First-principles data

Crystal  Space group  System  expt.  Theory  Remark  Volume [Å^3/atom]
TiTaAl2  P3m1  -  -  GGA-PBE  -  17.2
K2TaNbO6  Pm  +1.5% uniaxial strain along [001]  -  GGA-PBEsol  -  12.8
ZrTa₂Nb₃N₆  Cm, no. 8  +0.75% uniaxial strain parallel to [001]  -  PET-MAD-S 1.6 (machine-learned potential)  -  10.9
CeZrNi₄  F-43m, no. 216  +1% uniaxial strain parallel to [111]  -  SevenNet-0 (machine-learned potential)  -  14.7
MnFe₅Sn₂Ge₂  Cm, no. 8  -  -  GGA-PBE  -  14.9
NbGaC₂  P-3m1, no. 164  -  -  PET-OMAD-S (machine-learned potential)  -  12.7
orthorhombic nickel germanide  Pnma, no. 62  -0.8% biaxial strain parallel to (100)  unstrained NiGe (Pnma): volume 13.40 Å³/atom (diffraction)  PET-OMat-S (machine-learned potential)  -  13.6
L10 AuAg  -  -  -  vdW-DF-C09  -  17.1
NdFe₁₂B₆  R-3m, no. 166  -  -  GGA-PBE  -  10.4
tetragonal perovskite SRO  I4/mcm, no. 140  -0.8% biaxial strain parallel to (001)  unstrained SrRuO3 (Pnma): volume 12.08 Å³/atom (diffraction)  GGA-PBEsol  -  11.8
Fe₃Co₂Ni  Cmmm, no. 65  +3% uniaxial strain parallel to [100]  -  GGA-PBEsol  -  11.0
ZrTaC₂  P4/mmm, no. 123  -  -  PET-OMAD-S (machine-learned potential)  -  11.7
ordered NiGe₀.₁₂₅Si₀.₈₇₅  Pm, no. 6  -  -  GFN1-xTB (tight binding)  doubtful: it relaxed to a cell whose proportions differ from the given one's by over 8%  13.8
Sr₂SnS₄  Ama2, no. 40  -1% uniaxial strain parallel to [100]  unstrained Sr2SnS4 (Ama2): volume 26.61 Å³/atom (diffraction)  GGA-PBEsol  -  26.2
Na3As-type sodium antimonide  -  +1% uniaxial strain parallel to [1-100]  unstrained Na3Sb (P63/mmc): volume 29.48 Å³/atom (diffraction)  GGA-PBEsol  -  28.9
Ga₂AlAs₃  P3m1, no. 156  -0.75% biaxial strain parallel to (0001)  -  GFN1-xTB (tight binding)  -  23.0
WSiC₂  Pmn2₁, no. 31  -  -  PET-OMAD-S (machine-learned potential)  -  11.5
LaTiAl₂O₆  P4/mmm, no. 123  -  -  GGA-PBE  -  10.3
ordered Ge₀.₁Si₀.₉  R3m, no. 160  -0.75% biaxial strain parallel to (0001)  -  Tersoff (force field)  -  20.1
Dy₂Ti₃Ni₇  P-3m1, no. 164  -  -  GGA-PBE  -  14.6
manganese dibromide  C2/m, no. 12  -  -  LDA  -  24.4
ordered Ge₀.₅Si₀.₅O₂  Imm2, no. 44  at p = 2.5 GPa  -  GGA-PBE  -  17.9
Au₂AsPO₈  C2, no. 5  +1.5% biaxial strain parallel to (001)  -  SevenNet-l3i5 (machine-learned potential)  -  16.2
Sn₂HfSiO₈  P2, no. 3  -  -  r²SCAN  -  10.8
InGa2AlO6  R3  -  -  GGA-PBEsol  -  10.1
tetragonal PbTiO3  P4mm  +2.4% biaxial strain in the (100) plane  unstrained PbTiO3 (P4mm): volume 12.62 Å³/atom (298 K, diffraction)  GGA-PBEsol  -  13.0
Ge₄Si₃C  P3m1, no. 156  -  -  GFN1-xTB (tight binding)  -  20.8
TaVSe₅  Pm, no. 6  at p = 1.5 GPa  -  PBE+D3(BJ)  -  23.8
Sr₂PdO₃  Immm, no. 71  +1.2% biaxial strain parallel to (001)  unstrained Sr2PdO3 (Immm): volume 15.05 Å³/atom (diffraction)  GGA-PBE  -  15.8
Mg₄HfSiO₈  C2/m, no. 12  +1% uniaxial strain parallel to [010]  -  GGA-PBE  -  11.0
rutile TiO2  P42/mnm  +3% biaxial strain in the (001) plane  unstrained TiO2 (P42/mnm): volume 10.38 Å³/atom (diffraction)  GGA-PBE  -  11.1
Ca3LaGe8  P-4m2  -  -  r²SCAN  -  23.7